First-principles data

Within CHGNet 0.3.0 (machine-learned potential), TaBiV₂O₁₀ [Pm] is found to have a frequency of the lowest Γ-point optical mode (negative values denote imaginary frequencies) of -208.3 1/cm.

1T-ZrSe₂ was studied in LDA (remark: doubtful: it includes the strain energy of another functional's geometry), where its enthalpy of formation equals -1.33 eV/atom.

As measured, Ni2MnGa (Fm-3m) has a = 5.825 Å (cubic L2_1 Heusler austenite, powder, neutron diffraction) and a density of 8.22 g/cm³ (L2_1, single crystal, X-ray density from cell with a = 5.805 A, X-ray diffraction). Within PBE, Ni₂MnGa [Fm3̄m] is found to have a unit-cell edge length a of 5.808 Å, a volumetric mass density of 8.204 g/cc, a mean NN distance of 2.515 Å, a shortest bond length from Ga to its first coordination sphere of 2.515 Å and a d_max from Ga to its first coordination shell of 2.515 Å.

Within HSE06@PBE, a free-standing 2D crystal of InS is found to have a calculated lowest direct bandgap of 2.504 eV.

SrCuNiAs2 [I-4m2] (+1.5% biaxial strain in the (110) plane) was studied in PET-OMat-S (machine-learned potential), where its atomic volume equals 18.6 A^3/atom.

Within PBE, Zr₂CN [P4/mmm] (-1.2% isotropic strain within the (001) plane) is found to have a unit-cell edge length a of 3.252 Å, a cell parameter along the c axis of 4.675 Å, a volumetric mass density of 7.001 g/cc, a mean NN distance of 2.300 Å, a shortest bond length from N to its first coordination sphere of 2.300 Å and a d_max from N to its first coordination shell of 2.338 Å.

Within PBEsol, Sr2TiRuO6 [P4/mmm] (+1.2% biaxial strain in the (100) plane) is found to have a magnetic moment per atom of 0.06 μ_B/atom.

Tm₂Ni₅B₄ [Fmmm] was studied in PBE, where its atomic volume equals 11.4 A^3/atom.

Within revPBE, TaSn [P-3m1] (remark: doubtful) is found to have an electronic density of states near the Fermi level (within about 0.2 eV) of 0.625 states/eV per atom.

Within GW (G₀W₀@PBE), Y₂ScAlO₆ [P6̄m2] (under an applied pressure of 3 GPa) is found to have a calculated E_gap of 5.50 eV.

Within PBE, ordered W₀.₅Mo₀.₅O₃ [Pmm2] (+1% isotropic strain within the (010) plane) is found to have an atomic volume of 14.7 A^3/atom.

GaAl2P3 [I-4m2] was studied in PBEsol, where its atomic volume equals 20.4 A^3/atom.

Within PBEsol, SnSi7C8 [P3m1] (-3% uniaxial strain along [0001]) is found to have a unit-cell edge length a of 3.148 Å, a cell parameter along the c axis of 20.02 Å, a volumetric mass density of 3.977 g/cc, a mean NN distance of 1.865 Å, a shortest bond length from Si to its first coordination sphere of 1.819 Å and a d_max from Si to its first coordination shell of 1.909 Å.

Mn₅S₈ [C2/m] was studied in PBEsol, where its magnetic moment per atom equals 0.14 μ_B/atom.

Within LDA, L11 PtCu [R3̄m] (+2% isotropic strain within the (0001) plane) is found to have an atomic volume of 13.3 A^3/atom.

Within PBEsol, AgNi₄In [P6̄m2] (remark: doubtful) is found to have an electronic density of states near the Fermi level (within about 0.2 eV) of 0.837 states/eV per atom.